HfZrO4 (I41/a), (110) surface, 7.1 Å film by DFT (PBEsol) -> ionization energy 5.84 eV
matlockite PbFCl(100) slab (P4/nmm), 6.0 Å thick by DFT-LDA -> surface energy 0.52 J/m²
alpha-Ti (P63/mmc) by DFT-LDA -> volume 16.0 Å³ per atom; vs expt.: volume 17.66 Å³/atom (diffraction)
InGa3Al3P7 (Cm) by DFT-LDA (remark: doubtful: it includes the strain energy of another functional's geometry) -> formation energy -0.45 eV per atom
potassium metasilicate (Cmcm) by DFT (PBEsol) -> electron effective mass 0.43 electron masses
ordered Sn0.5Ge0.5O2(100) slab (Cmmm), 12.9 Å thick by HSE06@PBE -> calculated band gap 2.34 eV
copper(111) slab, 10.3 Å thick by BLYP (remark: doubtful: it includes the strain energy of another functional's geometry) -> surface energy 0.71 J/m²; vs expt.: Cu (Fm-3m): mean surface energy 1.65 J/m²
Th2Ni17 (P63/mmc), neutral Ni vacancy (10-fold site), 38-atom cell, Th-rich by DFT (PBEsol) -> formation energy 1.39 eV
Mg3ZnCd2Te6 (Cm) by PBEsol+D3(BJ) (remark: doubtful: it includes the strain energy of another functional's geometry) -> formation energy -0.51 eV per atom
B1 zirconium nitride by WC -> density of states within about 0.2 eV of the Fermi level 0.324 states/eV per atom, mean Fermi velocity 10.41 10⁵ m/s
HfNbTiGeO8 (P222) by rev-vdW-DF2 (remark: doubtful: a missing or small moment may come from starting with too little spin, or none) -> density of states within about 0.4 eV of the Fermi level 0.302 states/eV per atom, spin polarisation near the Fermi level 34.50 %, largest spin moment on one atom 0.420 μB
tetragonal FeTe (P4/nmm) by rev-vdW-DF2 -> volume 21.1 Å³ per atom; vs expt.: FeTe (P63/mmc): volume 17.67 Å³/atom (diffraction)
NiAg2Al3(110) slab (P4/mmm), 8.4 Å thick by r2SCAN meta-GGA (remark: doubtful: it includes the strain energy of another functional's geometry) -> surface energy 1.17 J/m²
BiSbTe3, neutral Te vacancy (next to 2 Bi and 1 Sb) in a sheet, 20-atom cell by SCAN (remark: doubtful) -> ionization energy 4.89 eV
ordered Hf0.5Ti0.5Si (R-3m), niobium substitutional on titanium, 1 of 8 replaced by DFT (PBEsol) -> substitution energy 0.43 eV
TiHfCN(11-20) slab (R3m), 4.7 Å thick by SevenNet-l3i5 (machine-learned potential) -> surface energy 3.06 J/m²
CrSiTe3 (R-3), sheet, 2 layers by r2SCAN+rVV10 -> electron affinity 4.47 eV
ordered InP0.5As0.5 (P-4m2), sulfur substitutional on arsenic, 1 of 8 replaced by SevenNet-0 (machine-learned potential) -> substitution energy -0.52 eV
TaMoN (P4/nmm) by DFT (PBE) -> lattice constant a 3.094 Å, lattice constant c 7.841 Å, density 12.87 g/cm³, mean distance to the nearest neighbour 2.194 Å, shortest distance between two atoms 2.185 Å; vs expt.: a = 3.081, c = 7.8 Å (diffraction)
Ge2SiC (Cm) by optB86b-vdW -> density of states within about 0.4 eV of the Fermi level 0.081 states/eV per atom
germanium dioxide, (100)-oriented film, about 11 Å thick, with selenium in place of the outermost oxygen by DFT (PBE) -> work function 4.59 eV
ordered Hf0.75Zr0.25O2 (Amm2), neutral oxygen vacancy defect (site 5 of 6), 24 atoms/cell by DFT (PBEsol) -> largest shift of a host atom 0.076 Å
Pd2Au3(100) slab (C2/m), 8.1 Å thick by PET-OMat-S (machine-learned potential) -> surface energy 1.23 J/m²
Sb4Se3S3 (Pmn21), sheet, 1 layer by PBE+D3(BJ) -> cleavage energy 0.59 J/m²
In4TeSe2S (Cm), sheet, 2 layers by PBE+D3(BJ) (remark: doubtful) -> electron affinity 4.31 eV
1T-tin diselenide, isolated sheet, 5-layer slab by PBE+D3 -> electron affinity 5.47 eV; vs expt.: SnSe2 (P-3m1): electron affinity 5.18 eV (n-type)
Hf3S2Se3Te (P3m1), neutral tellurium vacancy defect, 36 atoms/cell by rev-vdW-DF2 (remark: doubtful) -> density of states within about 0.4 eV of the Fermi level 0.251 states/eV per atom
Pb4SSe2Te (C2/m), (100) surface, 7.1 Å film by PBE0@PBE -> electron affinity 4.43 eV
LaOI (P4/nmm), sheet, 2 layers by optB86b-vdW -> ionization energy 6.60 eV
3R-molybdenum disulfide (R3m), isolated sheet, 1L nanosheet by DFT-LDA -> cleavage energy 0.21 J/m²
ordered TaAs0.25P0.75 (C2) by DFT-LDA (remark: doubtful: it includes the strain energy of another functional's geometry) -> energy of mixing from TaAs and TaP in the I41md structure 10.61 meV/atom
Heusler Ru2TiSn (Fm-3m), (110) surface, 6.6 Å film by DFT-LDA -> work function 4.65 eV